First-principles data

| Crystal | Symmetry | Case | Functional | Remark | Result | experiment |
|---|---|---|---|---|---|---|
| cadmium selenide | R3m, no. 160 | constrained to the CdS lattice | HSE06 hybrid DFT | - | theoretical E$_g$ 1.8 eV | unstrained CdSe (phase not stated): band gap = 1.8 eV (bulk value) |
| Zr$_4$GaSi | I422, no. 97 | - | DFT (PBEsol) | without LO-TO splitting | ω$_{max}$(Γ) 315 cm^-1 | - |
| ScInAl2N4 | R-3m | at 10 GPa | HSE06 hybrid DFT | - | theoretical E$_g$ 2.7 eV | - |
| Na$_2$LaTlI$_6$ | R3, no. 146 | - | PET-OMAD-S (machine-learned potential) | - | cell volume per atom 41 Å³ per atom | - |
| BaCuGe$_3$ | I4mm, no. 107 | - | HSE06 hybrid DFT | - | cell volume per atom 21 Å³ per atom | - |
| dimolybdenum nitride | R$\bar{3}$m, no. 166 | - | r2SCAN meta-GGA | - | N(E) within ~0.2 eV of E$_F$ 0.536 states/eV per atom; mean Fermi speed 4.065 10⁵ m/s; free-carrier plasma energy averaged over all directions 4.594 eV; basal-plane Drude plasma energy ħω_p 4.920 eV; bare c-axis plasma frequency ω$_p$,c 3.861 eV; direction-averaged ρλ 10.60 10⁻¹⁶ Ω m² | - |
| scheelite-type ScVO4 | I41/a | - | HSE06 hybrid DFT | - | cell volume per atom 10 Å³ per atom | ScVO4 (I41/amd): volume = 11.79 Å³/atom (296 K, diffraction) |
| Cd$_6$S$_2$Se$_3$Te | P3m1, no. 156 | - | Stillinger-Weber (force field) | - | Hill-averaged shear modulus G$_H$ 30.66 GPa; VRH-averaged elastic modulus E 77.14 GPa; elastic modulus C$_{11}$ 94.14 GPa; elastic modulus C$_{12}$ 33.33 GPa; elastic modulus C$_{13}$ 30.32 GPa; elastic modulus C$_{33}$ 102.2 GPa | - |
| BeCd$_3$STe$_3$ | R3m, no. 160 | - | TM | - | effective mass of electrons 0.13 m_e | - |
| KLi$_2$Sb | R3m, no. 160 | - | M08-HX | - | theoretical lowest direct band-gap energy E$_{dir}$ 2.370 eV | - |
| Y$_4$ScAlN$_6$ | C2/m, no. 12 | - | DFT-LDA | doubtful: the gap is so narrow that the bands may be inverted | effective mass of electrons 0.21 m_e | - |
| CaMnF$_6$ | R$\bar{3}$, no. 148 | (0001)-plane biaxial strain: +1% | r2SCAN meta-GGA | - | frequency of the lowest Γ-point optical mode (negative values denote imaginary frequencies) 101.7 cm^-1 | - |
| MgRuPb$_2$O$_6$ | C2/m, no. 12 | - | DFT (PBEsol) | without LO-TO splitting | ω$_{max}$(Γ) 696 cm^-1 | - |
| TaNb$_2$Cr$_2$Mo | Cmmm, no. 65 | - | HSE06 hybrid DFT | - | cell volume per atom 15 Å³ per atom | - |
| NbCu$_3$ | P4/mmm, no. 123 | - | DFT (PBEsol) | - | cell volume per atom 13 Å³ per atom | - |
| LiRhSe2 | R3m | - | HSE06 hybrid DFT | - | enthalpy of formation -0.9 eV per atom | - |
| AlInSbBi | Pmm2, no. 25 | - | DFT (PBEsol) | without LO-TO splitting | ω$_{max}$(Γ) 292 cm^-1 | - |
| TaMnS4 | P2/m | - | rVV10 | - | cell volume per atom 19 Å³ per atom | - |
| ZrNiCuAl | F$\bar{4}$3m, no. 216 | - | DFT (PBEsol) | - | frequency of the lowest Γ-point optical mode (negative values denote imaginary frequencies) 121.2 cm^-1 | - |
| Li2Cd2PSb | R3m | - | r2SCAN meta-GGA | - | unit cell dimension a 4.525 Å; c-axis lattice parameter 22.15 Å; mass density 4.965 g/cm³; mean nearest-neighbour distance 2.692 Å | - |
| SrInF$_6$ | Fm$\bar{3}$m, no. 225 | - | DFT-LDA | - | bulk modulus B 51 GPa | - |
| ScPtCu | Cmcm, no. 63 | - | r2SCAN+rVV10 | - | enthalpy of formation -0.9 eV per atom | - |
| LiTiRuAs | F-43m | - | optPBE-vdW | - | effective mass of electrons 0.41 m_e | - |
| SiSeSF$_5$ | Cm, no. 8 | - | r2SCAN+D3(BJ) | doubtful: the cell and its end members may not have kept one structure | ΔE$_{mix}$ vs. C2/m SiSe$_2$F$_5$ and C2/m SiS$_2$F$_5$ -7.376 meV/atom | - |